At the r2SCAN level, W2MoO9 in P4/mmm shows a ΔH_f of -2.2 eV atom⁻¹.
At the WC level, Na2PdC2 in P-3m1 (-1.2% (0001) biaxial strain) shows an average volume per atom of 18 Å^3/atom.
According to PET-OMat-S (machine-learned potential), Ge2SSe in R-3m has a C44 of 50.77 GPa, a ν (Hill average) of 0.254, a v_L (polycrystal) of 4.549 km s⁻¹, a transverse wave speed c_T in a polycrystalline solid of 2.614 km s⁻¹ and an elastic-constant Debye temperature T_D of 311.1 K.
At the PET-MAD-S 1.6 (machine-learned potential) level, Ta5NbV2C8 in P2/m (+1% uniaxial strain parallel to [100]) shows a strain energy of 1.115 meV per atom and a tension-positive uniaxial stress of 3.368 GPa.
At the LDA level, Al3AsBi2 in P3m1 (fixed Al3AsSb2 cell) (remark: without LO-TO splitting) shows a highest-frequency Γ mode without LO–TO splitting of 374 cm-1.
At the SCAN level, fluorite TiO2 shows a theoretical energy band gap of 1.6 eV. As measured, TiO2 (anatase, I41/amd) has a band gap of 3.2 eV (bulk).
According to GFN1-xTB (tight binding), InGa3O6 in R3 has an average volume per atom of 11 Å^3/atom.
At the r2SCAN level, WMo2C3 in P-6m2 (-2% uniaxial strain parallel to [1-100]) shows an average volume per atom of 10 Å^3/atom.
At the rev-vdW-DF2 level, SnPbSeTe in R3m (-1.2% uniaxial strain parallel to [0001]) shows an average volume per atom of 31 Å^3/atom.
At the vdW-DF-cx level, ZrTiGe2 in P4/mmm shows a N(E) within ~0.2 eV of E_F of 0.285 states/eV per atom, a G_H of 39.42 GPa, a Young's modulus E in the Hill approximation of 106.1 GPa and an energy relative to the P-6m2 phase of 23.77 meV per atom.
According to PET-OMAD-S (machine-learned potential), Ta3VO10 in Amm2 (-0.8% biaxial strain in the (001) plane) has an average volume per atom of 16 Å^3/atom.
According to LDA, Ga4AlP2Sb3 in R3m has a ΔH_f of -0.2 eV atom⁻¹.
According to PBEsol, RuIr2NbO8 in Cmm2 (-0.5% (001) biaxial strain) has an average volume per atom of 11 Å^3/atom.
According to PBEsol, Cu2GaAlO4 in P-3m1 has an effective mass of electrons of 0.54 m_e.
At the PBE level, wurtzite AlSb (-2.4% (11-20) biaxial strain) shows an out-of-plane strain normal to (11-20) of 1.705 %.
According to SCAN, zinc-blende SiC (-3% equibiaxial strain in (001), other strain components zero) (remark: without LO-TO splitting) has a highest-frequency Γ mode without LO–TO splitting of 852 cm-1. Experiment gives unstrained SiC (3C (zinc blende), F-43m) a highest zone-centre phonon of 797.5 cm⁻¹ (292 K, FTIR reflectance).
According to PBE, LaSc3N4 in Cmmm (fixed YSc3N4 cell) has an average nearest-neighbour interatomic distance of 2.257 Å and a mean distance d_avg of the 6 nearest atoms from the La site of 2.418 Å.
At the LDA level, Zr4CN3 in Pmmm shows a N(E) within ~0.2 eV of E_F of 0.314 states/eV per atom.
At the SevenNet-l3i5 (machine-learned potential) level, RuNiAl2 in P2_1 shows a G_H of 50.26 GPa and a Young's modulus E in the Hill approximation of 136.6 GPa.
At the LDA level, HfC in P6_3mc shows an average volume per atom of 14 Å^3/atom.
At the r2SCAN level, Pb3Ti2SnO9 in P4mm (-1.6% (001) biaxial strain) shows an average volume per atom of 13 Å^3/atom.
At the BLYP level, rhombohedral LaOF in R-3m shows an average volume per atom of 17 Å^3/atom. As measured, it has a volume of 15.96 Å³/atom (diffraction).
At the PBE level, K2NaScF6 in P4/mmm (+0.8% (110) biaxial strain) shows an a-axis length of 6.145 Å, a lattice constant c of 4.313 Å, a crystal density of 2.653 g cm⁻³, an average nearest-neighbour interatomic distance of 2.254 Å, a shortest Sc–X distance (X in the first shell) of 1.988 Å and a distance from scandium to the furthest atom in its first coordination sphere of 2.156 Å.
At the PBE level, HfZr2GeO8 in Imm2 shows a m_h* (harmonic average over directions) of 1.897 m_e.
At the LDA level, LiICl2 in R-3m shows an effective mass of electrons of 1.20 m_e.
According to SevenNet-0 (machine-learned potential), PdNi3Ag2Sn2 in Pm has a lowest ω_opt(Γ) (< 0 if imaginary) of 64.66 cm-1.
According to r2SCAN, cubic KCdF3 in Pm-3m has a theoretical smallest valence-to-conduction band gap at the same k-point of 5.641 eV.
According to PBEsol, ScTaMgAs in Pmmn has a ΔH_f of -0.1 eV atom⁻¹.
According to MACE-MPA-0 (machine-learned potential), ScCrFeCoO6 in R3 has an average volume per atom of 11 Å^3/atom.
According to PBEsol, CoRh in P3m1 has a ΔH_f of 0.1 eV atom⁻¹.
According to GLLB-SC, Hf3ZrS5Se3 in Pm (uniaxially strained by +4.5% along [100], zero transverse strain) has an effective mass of electrons of 0.59 m_e.
According to optB88-vdW, Zr5Nb in Pmmm has an average volume per atom of 22 Å^3/atom.